Computed values

Task: estimate the HSE06 result for FeSeO in P21/c.
Answer: lattice constant a 5.334 Å, lattice constant b 5.237 Å, lattice constant c 5.351 Å, density 6.894 g/cm³, mean distance to the nearest neighbour 1.909 Å and β of the conventional cell 103.6 °

Task: estimate the PBEsol result for trigonal BaFeCoO6 in No. 149 (at 1.5 GPa).
Answer: lattice constant a 4.862 Å, lattice constant c 5.680 Å, density 4.971 g/cm³, mean distance to the nearest neighbour 1.911 Å and mean distance from the Co site to its 6 nearest neighbours 1.824 Å

Q: What does PBEsol give for tetragonal Co3Pt in No. 139 (uniaxial strain ε = -3% along [001])?
A: The lattice constant a is 3.649 Å, the lattice constant c is 13.97 Å, the density is 13.28 g/cm³, the mean distance to the nearest neighbour is 2.524 Å, the shortest distance from Co to its first shell of neighbours is 2.524 Å and the longest distance from Co to its first shell of neighbours is 2.580 Å.

Q: What does r2SCAN+D3(BJ) give for W2N3 in P63/mmc (+1.2% uniaxial strain along [0001])?
A: The lattice constant a is 2.888 Å, the lattice constant c is 15.57 Å, the density is 12.10 g/cm³, the mean distance to the nearest neighbour is 2.045 Å, the shortest distance from W to its first shell of neighbours is 2.002 Å and the longest distance from W to its first shell of neighbours is 2.216 Å.
In experiments on unstrained W2N3 (P63/mmc), a = 2.89, c = 15.286 Å.

Task: estimate the r2SCAN result for rhombohedral ordered AlP0.2As0.8 in No. 166 (uniaxial strain ε = +1.2% along [0001]).
Answer: lattice constant a 3.664 Å, lattice constant c 46.02 Å, density 4.336 g/cm³, mean distance to the nearest neighbour 2.597 Å, shortest distance from As to its first shell of neighbours 2.613 Å and longest distance from As to its first shell of neighbours 2.649 Å

Task: estimate the PBEsol result for orthorhombic BeSe2 in No. 58 (at 2 GPa).
Answer: lattice constant a 4.811 Å, lattice constant b 5.831 Å, lattice constant c 3.594 Å, density 5.500 g/cm³, mean distance to the nearest neighbour 2.393 Å and shortest distance from Be to another atom 2.399 Å

Task: estimate the r2SCAN result for rhombohedral CsPbF3.
Answer: lattice constant a 6.894 Å, lattice constant c 16.06 Å, density 5.985 g/cm³ and mean distance to the nearest neighbour 2.491 Å
In experiments on it, a = 6.85, c = 16.12 Å (neutron powder diffraction). In experiments on CsPbF3 (Pm-3m), the density is 6 g/cm³.

Task: estimate the r2SCAN result for Cd5Hg2Te7 in R3m (+1.5% biaxial strain in the (0001) plane).
Answer: lattice constant a 4.714 Å, lattice constant c 78.54 Å, density 6.119 g/cm³, mean distance to the nearest neighbour 2.849 Å, shortest distance from Cd to its first shell of neighbours 2.843 Å and longest distance from Cd to its first shell of neighbours 2.864 Å